Calculated properties

Within r2SCAN+rVV10, Ba2Bi2O2Te3 (C2/m) is found to have an energy of formation of -1.58 eV/atom. Within hybrid DFT (HSE06), orthorhombic lanthanum chromite is found to have an energy of formation of -3.05 eV/atom. In the lab, LaCrO3 (Pnma) shows a formation enthalpy of -1536 kJ/mol (298.15 K, from solid-state cell emf measured at 875-1175 K). CsLiCoF4 (F-43m, cubic) was studied in DFT (r2SCAN), where its energy of formation equals -2.63 eV/atom. Within r2SCAN+rVV10, Cs2CeAt6 (C2/m, monoclinic) is found to have an energy of formation of -1.34 eV/atom.